Computed values

Calculations on Ti6PdPt [Pm-3] ((110)-plane biaxial strain: +2.25%, cell clamped out of plane) with PBEsol (remark: without LO-TO splitting) yield a highest optical phonon frequency at Γ of 285 1/cm.
Experiment gives unstrained Mg2GeO4 (Fd-3m) a highest zone-centre phonon of 777 cm⁻¹ (powder, Raman). Calculations on magnesium orthogermanate [Fd-3m] (uniaxial [001] strain of -1.5%) with BLYP (remark: without LO-TO splitting) yield a highest optical phonon frequency at Γ of 707 1/cm.
Experiment gives unstrained N2 (Pa-3) a highest zone-centre phonon of 2328 cm⁻¹ (Raman). With BEEF-vdW, we obtain for elemental nitrogen [P63/mmc] (uniaxial [11-20] strain of +4.5%) (remark: without LO-TO splitting) a highest optical phonon frequency at Γ of 2429 1/cm.
Experiment gives unstrained CdO (rocksalt, Fm-3m) a highest zone-centre phonon of 262 cm⁻¹ (infrared measurements). With HSE06, we obtain for monteponite (cadmium monoxide) (uniaxial [001] strain of -2.4%) (remark: without LO-TO splitting) a highest optical phonon frequency at Γ of 318 1/cm.
With PBEsol, we obtain for Sc2ZnSnO6 [R3] (uniaxial [0001] strain of -2%) (remark: without LO-TO splitting) a highest optical phonon frequency at Γ of 636 1/cm.
Calculations on half-Heusler ZrPdGe [F-43m] with PBEsol (remark: without LO-TO splitting) yield a highest optical phonon frequency at Γ of 220 1/cm.
With LDA, we obtain for LiAuMoO4 [I-4] (remark: doubtful: it relaxed to a cell whose proportions differ from the given one's by over 8%; without LO-TO splitting) a highest optical phonon frequency at Γ of 858 1/cm.
With r2SCAN+D3(BJ)-ATM, we obtain for LaCuOTe [P4/nmm] (on the lattice of AcCuOTe) (remark: without LO-TO splitting) a highest optical phonon frequency at Γ of 389 1/cm.